DFT results

r2SCAN + spin-orbit coupling gives triclinic K4O19S4V2 (space group P-1) a valence spin splitting of 0.00 meV, a valence spin splitting coefficient α of 0.00 eV Å, a conduction spin splitting of 0.00 meV and a conduction spin splitting coefficient α of 0.00 eV Å.

r2SCAN meta-GGA predicts that LaFeGe (space group P4/nmm) has a net magnetic moment of 0.00 μB per atom.

r2SCAN+U gives monoclinic NiO4STl (space group P21/m) a mean electron effective mass of 0.70 electron masses.

r2SCAN+rVV10 predicts that trigonal Cl2GeY2 (space group P-3m1) has a volume of 26.2 Å³ per atom.

r2SCAN+rVV10 predicts that triclinic C10H10BrNO3S (space group P-1) has an electrons per atom (filled shells, N 2p) of 3.6, a band centre from the valence band top (filled shells, N 2p) of -5.27 eV, an electrons per atom (filled shells, S 3p) of 1.5, a band centre from the valence band top (filled shells, S 3p) of -7.45 eV, an electrons per atom (filled shells, Br 4p) of 5.0 and a band centre from the valence band top (filled shells, Br 4p) of -2.48 eV.

HSE06 hybrid DFT predicts that monoclinic CuSrTe3V (space group P21/m) has a theoretical band gap of 0.46 eV.

r2SCAN+rVV10 predicts that triclinic C16H16O14U (space group P-1) has an elastic constant (C44) of 6.2 GPa, an elastic constant (C55) of 19.8 GPa, an elastic constant (C66) of 12.1 GPa, an elastic constant (C14) of -0.5 GPa, an elastic constant (C15) of -6.1 GPa and an elastic constant (C16) of -4.6 GPa.

r2SCAN meta-GGA gives monoclinic CaCu2F8Ga (space group C2/m) a site moments (Cu) of 0.43 μB.

r2SCAN+rVV10 gives C14H11NO3 (space group P21) an elastic constant (C11) of 25.9 GPa, an elastic constant (C12) of 4.3 GPa, an elastic constant (C13) of 4.0 GPa, an elastic constant (C22) of 15.2 GPa, an elastic constant (C23) of 6.3 GPa and an elastic constant (C33) of 14.8 GPa.

r2SCAN meta-GGA predicts that orthorhombic Ca2Ge3Li (space group Pnnm) has a shear modulus of 36.2 GPa, a Young's modulus of 86.9 GPa, a Poisson ratio of 0.20, a density of 3.78 g/cm³, a hydrostatic bulk modulus of 48.1 GPa and a universal anisotropy index of 0.14.

r2SCAN meta-GGA gives tetragonal MoTaW6 (space group P4/mmm) a unscreened plasma energy of free electrons of 6.37 eV, a least unscreened plasma energy over polarisations of 6.30 eV, a sunlight absorbed by an opaque piece of 38 %, a daylight through a 10 nm film of 18 %, a width of hyperbolic range of 0.00 eV and a mean interband ε2 from 800 to 2500 nm of 28.

r2SCAN meta-GGA gives UReB3 (space group P63/mmc) a plasma frequency of 2.19 eV, a rms Fermi velocity of 2.09 ×10⁵ m/s, a resistivity times mean free path of 26.7 ×10⁻¹⁶ Ω m², a lowest plasma frequency of 1.81 eV, a highest plasma frequency of 2.81 eV and a resistivity times mean free path along best axis of 18.5 ×10⁻¹⁶ Ω m².

r2SCAN meta-GGA predicts that Li9Al4Sn5 (space group P-3m1) has a plasma frequency of 3.36 eV, a rms Fermi velocity of 6.38 ×10⁵ m/s, a resistivity times mean free path of 29.1 ×10⁻¹⁶ Ω m², a lowest plasma frequency of 3.11 eV, a highest plasma frequency of 3.48 eV and a resistivity times mean free path along best axis of 28.0 ×10⁻¹⁶ Ω m².

r2SCAN+U predicts that cubic BaCs4Np3O12 (space group Im-3m) has a nearest neighbours (Np–O) of 1.88 Å, a nearest neighbours (Ba–O) of 2.59 Å and a nearest neighbours (Cs–O) of 3.17 Å.

r2SCAN+U shifted to the HSE06 gap gives orthorhombic F5FeIn (space group Immm) a refractive index at long wavelengths of 1.48, an electronic permittivity of 2.18, a refractive index at 589 nm of 1.49, a birefringence at long wavelengths of 0.008, a birefringence at 589 nm of 0.009 and a Abbe number of 56.

r2SCAN+rVV10 gives monoclinic Cr2O8Pt (space group C2/m) an electrons per atom (filled shells, Pt 5d) of 7.4, a band centre from the valence band top (filled shells, Pt 5d) of -4.26 eV, an electrons per atom (filled shells, Cr 3d) of 3.9, a band centre from the valence band top (filled shells, Cr 3d) of -4.43 eV, an electrons per atom (filled shells, O 2p) of 4.6 and a band centre from the valence band top (filled shells, O 2p) of -3.39 eV.

r2SCAN meta-GGA predicts that hexagonal MgSrZn (space group P-62m) has a volume of 27.8 Å³ per atom.

r2SCAN+rVV10 gives TlBiSeS (space group R3m) a distance to the next valence band of 1.46 eV.

r2SCAN+rVV10 gives La4PtPTe2 (space group P2/m) a plasma frequency of 2.23 eV, a rms Fermi velocity of 2.80 ×10⁵ m/s, a resistivity times mean free path of 29.2 ×10⁻¹⁶ Ω m², a lowest plasma frequency of 1.71 eV, a highest plasma frequency of 2.64 eV and a resistivity times mean free path along best axis of 21.0 ×10⁻¹⁶ Ω m².

r2SCAN meta-GGA gives ZrMnNiSi2 (space group I-4m2) a states at the Fermi level per eV per atom of its element (Zr 4d) of 0.80, a states at the Fermi level per eV per atom of its element (Mn 3d) of 0.88, a states at the Fermi level per eV per atom of its element (Ni 3d) of 0.60 and a states at the Fermi level per eV per atom of its element (Si 3p) of 0.15.

r2SCAN+rVV10 gives In2HfF6 (space group P-3m1) a hydrostatic bulk modulus of 16.6 GPa.

r2SCAN meta-GGA gives Mg2FeRuP2 (space group Ibam) a field gradient Vzz (Ru) of 4.12 ×10²¹ V/m², a field gradient's asymmetry (Ru) of 0.57, a quadrupole coupling size (Ru) of 45.8 MHz, a highest NQR line (Ru) of 13.0 MHz, a field gradient Vzz (P) of -3.02 ×10²¹ V/m² and a field gradient's asymmetry (P) of 0.11.

r2SCAN meta-GGA gives monoclinic FeNb4Ru5 (space group C2/m) a mean Bader charge (Nb) of 1.21 e, a mean Bader charge (Fe) of -0.20 e and a mean Bader charge (Ru) of -0.92 e.

r2SCAN meta-GGA gives monoclinic Cu2GeHgS3Te (space group Cm) a bulk modulus of 67 GPa.

r2SCAN meta-GGA gives monoclinic BaCrO4 (space group P21/c) a mean Bader basin volume (Ba) of 23.5 Å³, a mean Bader basin volume (Cr) of 7.2 Å³ and a mean Bader basin volume (O) of 16.6 Å³.

r2SCAN meta-GGA gives tetragonal CCa2Co (space group I-42d) (remark: With all its spins parallel, the crystal lies 90 meV per spin above this order in r2SCAN, which is far less than in the model. So its spins don't follow the model, and none of these values can be relied on) a Curie Weiss temperature of -698 K.

HSE06 hybrid DFT gives triclinic C6Ca3Fe2MgO18 (space group P-1) a theoretical band gap of 4.00 eV.

r2SCAN meta-GGA predicts that monoclinic Si4Ta3Zr2 (space group P21/c) has a unscreened plasma energy of free electrons of 3.32 eV, a least unscreened plasma energy over polarisations of 3.08 eV, a lowest plasmon of 19.50 eV, a sunlight absorbed by an opaque piece of 44 %, a daylight through a 10 nm film of 26 % and a width of hyperbolic range of 0.00 eV.

When Cu2Se (F-43m) is measured, the volume is 16.60 Å³/atom (diffraction). r2SCAN meta-GGA predicts that tetragonal Cu2Se (space group P4212) has a volume of 19.0 Å³ per atom.

r2SCAN meta-GGA predicts that Ir-193 Moessbauer spectrometry of orthorhombic AgGe4IrLa2 (space group Amm2) has an isomer shift against Ir metal (Ir) of 0.04 mm/s.

r2SCAN+rVV10 predicts that orthorhombic Cl5K2MgRb (space group Immm) has an energy above hull of 16 meV/atom, a cohesive energy of 3.51 eV/atom and a density of 2.38 g/cm³.

r2SCAN meta-GGA gives FeIr4Al5 (space group P4/mmm) a formation energy of -0.89 eV per atom.